compound; symmetry; system; observed; theory; result
wurtzite ZnO; P63mc; -; shear modulus 45.6 GPa (polycrystal, 298 K), Young's modulus 123 GPa (298 K, isotropic average from single-crystal elastic constants), Poisson's ratio 0.35, longitudinal speed of sound 6350 m/s, transverse speed of sound 2.803 km/s (zincite, polycrystal, 298 K, 99% dense, ultrasonic interferometry); PET-OMAD-S (machine-learned potential); "Hill-averaged shear modulus G_H 38.40 GPa; modulus of elasticity (Hill average) 105.7 GPa; total energy with respect to the NaCl-type structure -111.2 meV atom⁻¹; Hill-averaged Poisson ratio 0.377; aggregate compressional wave velocity V_P 5.820 km s⁻¹; polycrystalline transverse sound velocity 2.591 km s⁻¹"
α-boron suboxide; -; -; -; DFT-PBEsol; electron effective mass m* 0.33 m0
titanium monosulfide; P4/nmm; at the lattice parameters of ZrS; -; DFT-PBEsol; "average nearest-neighbour interatomic distance 2.448 Å; mean distance between the titanium site and the 6 closest atoms 2.617 Å"
SnGeO4; Cmmm; -; -; DFT (LDA); hole effective mass (harmonic mean over directions) 1.337 m0
alpha-Zr; P63/mmc; -; volume 23.28 Å³/atom (diffraction); DFT (LDA); average volume per atom 22 Å3/atom
NbRu2Al; Fm-3m; -; -; DFT (LDA); formation energy from the elements -0.6 eV atom⁻¹
germanium dioxide; I4_1/amd; -; GeO2 (P42/mnm): volume 9.26 Å³/atom (diffraction); MACE-MPA-0 (machine-learned potential); average volume per atom 11 Å3/atom
BaGaSnH; P3m1; -; -; HSE06@PBE; calculated energy band gap 0.9 eV